Cs2PbF2Br4 in C2/m, No. 12, constrained to the Cs2SnF2Br4 lattice
functional: B3PW91
theoretical band-gap energy: 2.75 eV

Mo4Cr3WMn4Mg4 in P-43m, No. 215
functional: PBEsol
remark: doubtful
theoretical band-gap energy: 0.00 eV

indium sulfide in R-3c, No. 167
functional: GLLB-SC
theoretical band-gap energy: 1.59 eV
measured: In2S3 (beta, tetragonal, I41/amd): band gap = 2.0 eV (single crystal, optical absorption)

C36H30Se6 in P-1, No. 2
functional: r2SCAN+D3(BJ)
theoretical band-gap energy: 1.27 eV

BaP2O6 in C2/c
functional: HSE06
theoretical band-gap energy: 7.19 eV

LiAs3O8 in C2/m, No. 12, -1.5% equibiaxial strain in (001)
functional: DD-r2SCANH
theoretical band-gap energy: 4.68 eV

Sc5Sb4Se in I4/m
functional: WC
theoretical band-gap energy: 0.00 eV

LaTeO in Cmce
functional: mBEEF
theoretical band-gap energy: 0.00 eV

BeSiSb2 in Pmm2, No. 25
functional: r2SCANh
theoretical band-gap energy: 0.49 eV

PtFe4Ni3 in C2, No. 5
functional: r2SCAN
theoretical band-gap energy: 0.00 eV

HfFe5 in F-43m, No. 216
functional: WC
theoretical band-gap energy: 0.00 eV

AlGaPbBr6 in R3, No. 146, under uniaxial strain of +1% in the [11-20] direction, other dimensions fixed
functional: HSE06+D3(BJ)
theoretical band-gap energy: 3.60 eV

C10H14O4Pt in P-1, at 2 GPa
functional: DD-RSH-CAM
theoretical band-gap energy: 5.22 eV

C12H6Se6 in C2/c, No. 15, external pressure of 8 GPa
functional: HSE06+D3(BJ)
remark: doubtful: the cell isn't fully relaxed
theoretical band-gap energy: 1.05 eV

NiPtSi4 in P21212, No. 18
functional: HSE06
theoretical band-gap energy: 0.00 eV

SrMgPF in P4/nmm, No. 129
functional: HSE06
theoretical band-gap energy: 2.49 eV

PbCd3Se2S2 in P1, No. 1, P1-type order, 50% pairs of dissimilar atoms
functional: HSE06
theoretical band-gap energy: 2.04 eV

In5Ga3Te8 in Pm, +1.5% biaxial strain in the (001) plane
functional: HSE06
theoretical band-gap energy: 0.00 eV

Co4Al3Ni3 in P3m1, No. 156
functional: PBEsol+DMFT
theoretical band-gap energy: 0.00 eV

C12H12S4 in C2/m, No. 12, external pressure of 4.5 GPa
functional: r2SCAN
theoretical band-gap energy: 1.79 eV

LaBiGeN2O2 in P3m1, No. 156, constrained to the LaLuGeN2O2 lattice
functional: PBEsol+SOC
theoretical band-gap energy: 0.92 eV

FePSe in P21/c, No. 14, [001] axis strained uniaxially by -0.75%
functional: rSCAN
theoretical band-gap energy: 0.45 eV

La2YAu3O6 in C2/m, No. 12
functional: HSE06
theoretical band-gap energy: 3.63 eV

TiCoNi2Ge2 in P4mm, No. 99, constrained to the TiPdNi2Ge2 lattice
functional: HISS
theoretical band-gap energy: 0.00 eV